DFT results

Crystal; Symmetry; Case; Functional; Remark; Result; experimental value
beta-TeO3; -; -; hybrid DFT (HSE06); -; "computed least direct gap 3.01 eV; density 6.32 g/cm³; energy above competing phases -15 meV/atom"; density = 5.07 g/cm³
ZnGa2Te2Se2(110) surface; C2; -; r²SCAN+rVV10; -; surface energy 0.52 J/m2; -
NbPO2N2; I41md; -; hybrid DFT (HSE06); -; volume 10.2 Å³/atom; -
Hf3B3N; R-3m; -; DFT (r2SCAN); -; "density 12.21 g/cm³; energy above competing phases 25 meV/atom; cohesive energy 7.30 eV/atom; states at Fermi level 0.19 per eV per atom"; -
YZr2N3(001) surface; P4/mmm; -; DFT (r2SCAN); -; surface energy 1.03 J/m2; -
DyZrNS2; C2/m; gap: G0W0, wavelength: 589, thickness: 500; an independent-particle absorption spectrum (r²SCAN, shifted to G0W0's gap); 4f levels left out; "computed height of the onset of absorption above the band gap 0.66 eV; refractive index at 589 nm 2.72; birefringence at 589 nm 0.080"; -
CrN2; P63/mmc; -; DFT (r2SCAN); -; net magnetic moment 0.00 μB/atom; -
beta-AgGaO2; -; -; DFT (r2SCAN); -; lattice thermal conductivity in its best direction at 300 K by the Boltzmann equation in r2SCAN 1.03 W/(m K); -
Cs5GeSb2As; Pnma; -; hybrid DFT (HSE06); -; volume 45.9 Å³/atom; -
BaLaNb2O3N3; P1; -; hybrid DFT (HSE06); -; formation energy -2.15 eV/atom; -
CaLa2CeN4; C2/m; -; DFT (r2SCAN); -; formation energy -1.50 eV/atom; -
MoNF; Pc; -; DFT (r2SCAN); -; "largest atomic moment 0.72 μB; magnetisation 0.00 T; lead of parallel spins over the best other order -29 meV per magnetic atom"; -
ordered BeTe0.75Se0.25; P-43m; temperature: 300; Boltzmann equation in r²SCAN; -; "mean lattice thermal conductivity in r2SCAN at 300 K 40.3 W/(m K); lattice thermal conductivity in its worst direction at 300 K by the Boltzmann equation in r2SCAN 40.32 W/(m K); ratio of the best direction's lattice thermal conductivity to the worst's at 300 K by the Boltzmann equation in r2SCAN 1.00; mean width of the phonons, as a share of their frequency, at 300 K by the Boltzmann equation in r2SCAN 0.33 %; share of the lattice thermal conductivity that is tunnelling between modes at 300 K by the Boltzmann equation in r2SCAN 0.43 %"; -
TaReMnB2; P4/mbm; -; DFT (r2SCAN); -; "density 13.63 g/cm³; energy above competing phases 47 meV/atom; cohesive energy 6.70 eV/atom; states at Fermi level 0.32 per eV per atom"; -
double perovskite La2NiMnO6; P21/c; -; r²SCAN+U; -; volume 11.7 Å³/atom; -
Al2B; P-3m1; -; DFT (LDA); -; bulk modulus 115 GPa; -
Hg2GeTe4; I-4; temperature: 300; r²SCAN+rVV10; -; "lattice thermal conductivity in its best direction at 300 K by the Boltzmann equation in r2SCAN 1.25 W/(m K); mean lattice thermal conductivity with one isotope of each element at 300 K by the Boltzmann equation in r2SCAN 1.10 W/(m K); share of the heat-carrying phonons' scattering that is by four-phonon collisions at 300 K by the Boltzmann equation in r2SCAN 17.5 %; free path beyond which half of the heat is carried at 300 K by the Boltzmann equation in r2SCAN 56.8 nm; lattice thermal conductivity along a at 300 K by the Boltzmann equation in r2SCAN 1.25 W/(m K); lattice thermal conductivity along b at 300 K by the Boltzmann equation in r2SCAN 1.25 W/(m K)"; thermal conductivity = 1 W/(m K) (polycrystal, 323 K, less the electrons' part)
Pb3Ge10Te10S3; R3; temperature: 300; r²SCAN+rVV10; -; lattice thermal conductivity along c at 300 K by the Boltzmann equation in r2SCAN 0.59 W/(m K); -
TiVO3; R-3; -; r²SCAN+U; -; energy given off in reacting with ice 0.15 eV per molecule; -
RuPtAl2(103) surface; P4/mmm; -; DFT (r2SCAN); -; surface energy 2.18 J/m2; -
CsBiF3; Pm-3m; -; a learned potential, on a structure that the potential relaxed and DFT didn't; -; "volume by a learned potential, on a structure that it relaxed and DFT didn't 22.54 Å³ per atom; formation energy by a learned potential, on a structure that it relaxed and DFT didn't -2.194 eV per atom; energy above rivals by a learned potential, on a structure that it relaxed and DFT didn't 295 meV per atom"; -
PbSnGe2Te4; R3m; temperature: 600, bands: hse06, carriers: electrons, doping: 19; strained cells' stresses (r²SCAN+rVV10); -; longitudinal modulus, as AMSET was given it 65 GPa; -
ordered Sc0.2Al0.8N; R3m; -; hybrid DFT (HSE06); -; "computed least direct gap 4.43 eV; density 3.32 g/cm³; energy above competing phases 160 meV/atom"; Sc0.2Al0.8N (wurtzite, P63mc): band gap = 5.4 eV (film, optical absorption)
BiSbS4; C2/m; -; r²SCAN+rVV10; -; "shear modulus 18 GPa; Young's modulus 46 GPa"; -